Simulation summary

Compound	Space group	Case	Functional	Remark	Result	expt.
Mn2SbPSe6	R3	-2.4% biaxial strain in the (0001) plane	rVV10	-	cell length a 6.402 angstrom; unit-cell parameter c 20.29 angstrom; mass density 5.093 g cm⁻³; average distance from each atom to its closest neighbor 2.473 angstrom; shortest Se nearest-neighbour distance 2.331 angstrom; longest Se bond length in the first coordination shell 2.721 angstrom	-
Zn7S6Se	Imm2, orthorhombic	(001) biaxial strain, ε = -0.5%	GGA-PBEsol	-	theoretical band gap 1.76 eV	-
Co3PdGeSi3	Pm, monoclinic	-	MACE-MPA-0 (machine-learned potential)	-	G_Hill 73.28 GPa; isotropic Young's modulus in the Voigt–Reuss–Hill (VRH) scheme 191.4 GPa; ν (Hill average) 0.306; vL (polycrystal) 6.057 km/s; polycrystalline shear wave velocity 3.203 km/s; elastic Debye temperature θD 455.8 K	-
TiW	Pm-3m	-	PW91	-	mean density of states in a window of roughly ±0.2 eV centred on EF 1.689 states/eV per atom; average electron speed at the Fermi level 4.421 10⁵ m/s	-
La3YO6	Cm, monoclinic	-	GGA-PBE	-	atomic volume 15.9 A^3/atom	-
VSi3C4	P3m1	-	GGA-PBEsol	-	atomic volume 10.7 A^3/atom	-
TiO2	P4_2/nmc, tetragonal	lattice fixed to that of ZrO2	revPBE	-	theoretical band gap 1.73 eV	unstrained TiO2 (anatase, I41/amd): band gap = 3.2 eV (bulk)
Zr8C3N5	C2/m, monoclinic	C2/m ordered phase, 54% dissimilar pairs	GGA-PBEsol	-	enthalpy of formation -1.60 eV per atom	-
Ce2Ru3Pt3B4	P6/mmm, hexagonal	+0.75% axial strain in the [0001] direction	GGA-PBEsol	-	strain energy per atom 0.519 meV atom⁻¹; tension-positive uniaxial stress 1.098 GPa	-
Ti3In2Ga3	P-6m2, hexagonal	-	GGA-PBE	-	mean density of states in a window of roughly ±0.2 eV centred on EF 0.796 states/eV per atom	-
PbO	-	two-dimensional crystal	GGA-PBE	-	ionization potential 4.70 eV	-
GeFe2O4	Fd-3m, cubic	-	r²SCAN	-	magnetization M 1.14 Bohr magnetons per atom	-
CaCd2P2	P-3m1, trigonal	+1.6% axial strain in the [11-20] direction	HSE06@PBE	-	theoretical direct band gap 1.605 eV	unstrained CaCd2P2 (P-3m1): band gap = 1.58 eV (powder, photoluminescence)
In3GaN4	P-43m, cubic	-	PET-OMat-S (machine-learned potential)	-	hardness (Vickers, empirical estimate) 9.925 GPa; vL (polycrystal) 5.743 km/s; polycrystalline shear wave velocity 3.169 km/s; elastic Debye temperature θD 427.2 K	-
Co3NiSi4	P21	-	GFN1-xTB (tight binding)	-	atomic volume 11.7 A^3/atom	-
PtS2	P63mc	-	DFT-LDA	-	enthalpy of formation -0.53 eV per atom	PtS2 (P-3m1): formation enthalpy = -110.1 kJ/mol (298 K)
wurtzite ZnSe	P63mc	-	DFT-LDA	-	mass density 5.513 g cm⁻³; average distance from each atom to its closest neighbor 2.416 angstrom; cell length a 3.938 angstrom; unit-cell parameter c 6.476 angstrom; Se-site bond length averaged over the 4 nearest neighbours 2.417 angstrom	density = 5.266 g/cm³ (wurtzite), a = 3.98, c = 6.53 Å (wurtzite)
KScPb2O6	Amm2, orthorhombic	-	GGA-PBEsol	doubtful	mean density of states in a window of roughly ±0.2 eV centred on EF 0.069 states/eV per atom	-
cubic Cs3AlF6	Fm-3m, cubic	+2% axial strain in the [111] direction	GGA-PBEsol	-	cell length a 9.226 angstrom; mass density 4.566 g cm⁻³; average distance from each atom to its closest neighbor 2.207 angstrom; shortest Cs nearest-neighbour distance 2.787 angstrom; longest Cs bond length in the first coordination shell 3.420 angstrom; average Poisson strain -0.894 %	unstrained Cs3AlF6 (Fm-3m): a = 9.323 Å (diffraction)
CoBrCl	-	two-dimensional crystal	GGA-PBEsol	doubtful	lowest zone-center optical phonon frequency (negative if imaginary) -74.74 cm⁻¹	-
Cu2O	Pn-3m	+4.5% uniaxial strain along [110], other dimensions held	GGA-PBEsol	-	average distance from each atom to its closest neighbor 1.867 angstrom; shortest Cu nearest-neighbour distance 1.865 angstrom; longest Cu bond length in the first coordination shell 1.871 angstrom	-
Sr2MgGe2O7 melilite	-	-	PET-MAD-S 1.6 (machine-learned potential)	-	atomic volume 14.8 A^3/atom	-
Rb2PbCdBr6	P4/mmm, tetragonal	-	PET-MAD-S 1.6 (machine-learned potential)	-	G_Hill 9.68 GPa; isotropic Young's modulus in the Voigt–Reuss–Hill (VRH) scheme 25.31 GPa; elastic stiffness coefficient c11 49.71 GPa; elastic stiffness coefficient c12 8.33 GPa; elastic stiffness coefficient c13 8.12 GPa; elastic stiffness coefficient c33 48.15 GPa	-
InNa2AgO2	I4mm, tetragonal	-	MACE-MPA-0+D3(BJ) (machine-learned potential)	-	enthalpy of formation -0.94 eV per atom	-
SnSi2O6	C222	-	r²SCAN	doubtful: it includes the strain energy of another functional's geometry	enthalpy of formation -2.49 eV per atom	-
rutile SnO2	P42/mnm	-	GGA-PBE	-	theoretical direct band gap 0.631 eV	band gap = 3.5 eV (rutile)
BiPSe4	Cmcm, orthorhombic	-	GGA-PBE	-	atomic volume 33.6 A^3/atom	-
LiInOTe	Pmm2, orthorhombic	-	GGA-PBEsol	without LO-TO splitting	highest phonon wavenumber at q = 0 (without LO–TO splitting) 431 cm⁻¹	-
Cd3S2Se	P2/m, monoclinic	-	GGA-PBEsol	-	atomic volume 20.6 A^3/atom	-
alpha-CsCl	Pm-3m	-	GGA-PBEsol	-	static εr 8.4	static permittivity = 7.2
LuFeAl2O6	P4/mmm, tetragonal	under 2.5 GPa pressure	SCAN	-	magnetization M 0.50 Bohr magnetons per atom	-
Hf2CoNi3Si4	C222, orthorhombic	(100) biaxial strain, ε = -0.75%	GGA-PBE	-	magnetization M 0.09 Bohr magnetons per atom	-